formula  space group  case  method  remark  result  expt.
orthorhombic Ta2NbCN2  Amm2  -  WC  -  density of states N(E) averaged over approximately EF ± 0.4 eV 0.237 states/eV per atom  -
Al  -  -  DFT-LDA  -  ν_VRH 0.342; polycrystalline longitudinal elastic wave velocity vl 6.589 km/s; polycrystalline transverse sound velocity 3.232 km/s; θD from elastic constants 429.4 K  Poisson's ratio 0.34 (face-centered cubic), longitudinal speed of sound 6.42 km/s (298 K), transverse speed of sound 3.1 km/s (273 K), Debye temperature 428 K (compiled low-temperature limit)
orthorhombic SrSnO3  Imma  -  DFT (PBEsol)  -  cell volume per atom 13 Å3/atom  SrSnO3 (Pnma): volume 13.13 Å³/atom (diffraction)
triclinic GaAlAs2  P1  -  DFT (PBEsol)  -  unit cell dimension a 4.027 angstrom; unit-cell edge length b 8.054 angstrom; length of lattice vector c 8.974 angstrom  -
ScZn2  I41/amd  (001) surface, 5.9 Å film  DFT (PBE)  -  WF 3.3 eV  -
InAl2N3  Cmc21  C substituting for N (3-fold site), 5.56% C  RPBE  -  calculated largest eigenvalue gap in the neighborhood of the Fermi level 1.550 eV; calculated energy separation between the highest filled and lowest empty states 0.035 eV  -
monoclinic TaVO5  P21/m  (010) surface, 3.7 Å thick film  HSEsol  -  calculated bandgap 3.4 eV  -
tetragonal IrPd  P4/mmm  -  PW91  -  density of states N(E) averaged over approximately EF ± 0.4 eV 1.363 states/eV per atom; Hill shear modulus 105.7 GPa; polycrystalline Young's modulus (Hill) 278.6 GPa; ΔE_mix vs. Fm-3m Pd and Fm-3m Ir 190.0 meV atom⁻¹; ν_VRH 0.318; polycrystalline longitudinal elastic wave velocity vl 4.855 km/s  -
tetragonal Y2Pd2Pb  P4/mbm  (100) surface, 7.7 Å thick film  r2SCAN meta-GGA  -  average nearest-neighbor distance 2.867 angstrom; slab thickness between the outermost nuclei 5.972 angstrom; shortest interatomic distance 2.778 angstrom  -
monoclinic GeSi2N4  P21/m  (010) surface, 7.4 Å thick film  PBE0@PBE  -  valence band maximum below the vacuum level 7.1 eV  -
trigonal HfZrCN  P3m1  Ti-on-Hf substitution (TiHf), substituted fraction x = 1/9  r2SCAN meta-GGA  -  unit cell dimension a 3.196 angstrom; length of lattice vector c 5.515 angstrom; mean distance between the dopant and its 6 nearest neighbours 2.263 angstrom; ΔV_atom/V_atom -0.831 %  -
stishovite (SiO2)  P42/mnm  (100) surface, 6.4 Å thick film  RPBE  -  calculated smallest direct gap 4.663 eV  bulk SiO2 (P42/mnm): optical gap 8.75 eV (single crystal, 290 K, optical absorption threshold)
2H-CuInO2  -  neutral H interstitial (H_i), 32-atom supercell  DFT (PBEsol)  -  calculated energy separation between the highest filled and lowest empty states 0.000 eV  -
orthorhombic TaWSi4  Cmmm  (100) surface, 9.1 Å thick film  DFT (PBEsol)  -  surface energy γ 2.5 J/m2  -
trigonal SiSSe  P3m1  -  optB86b-vdW  -  calculated smallest direct gap 1.410 eV  -
tetragonal Ti2Sb  I4/mmm  (001) surface, 14.8 Å thick film  DFT (PBE)  -  density of states N(E) averaged over approximately EF ± 0.2 eV 0.951 states/eV per atom  -
rhombohedral Sn2SbCl  R-3m  -  PET-OMAD-S (machine-learned potential)  -  cell volume per atom 29 Å3/atom  -
monoclinic GeSiO4  C2  Cl-on-O substitution (ClO) (site 5 of 5), substituted fraction x = 1/24  DFT (PBE)  doubtful  substitution energy E_sub 5.1 eV  -
cubic Mg2Sn  -  (111) surface, 15.7 Å thick film  DFT (PBE)  -  surface energy γ 0.4 J/m2  -
rhombohedral PI3  R-3  neutral I-site vacancy (VI), 32-atom supercell  PBE+D3(BJ)  -  net spin magnetic moment per cell 0.999 μB; highest spin moment of any atom 0.330 μB  -
monoclinic Ga3Al2Sb5  Cm  -  DFT (PBEsol)  -  unit cell dimension a 7.498 angstrom; unit-cell edge length b 4.356 angstrom; length of lattice vector c 17.83 angstrom; density 5.019 g/cm³; average nearest-neighbor distance 2.649 angstrom; average bond length from Ga to its 4 closest atoms 2.652 angstrom  -
BiSbSeTe2  C2/m  sheet, 1 layer  PET-OMAD-S+D3(BJ) (machine-learned potential)  -  heat of formation -0.1 eV/atom  -
YScTa2O8  P2  -  DFT-LDA  -  hole eff. mass (directional harmonic avg.) 2.362 m_e; maximum zone-centre vibrational frequency of the computational cell 825.8 cm^-1; mixing energy relative to YTaO4 and ScTaO4 in the P2/c structure 24.29 meV atom⁻¹  -
HfZrSi2O8  I-4m2  neutral O vacancy (site 2 of 2), 36-atom cell, from the pure elements  MACE-MPA-0 (machine-learned potential)  -  defect formation enthalpy ΔHf 5.6 eV  -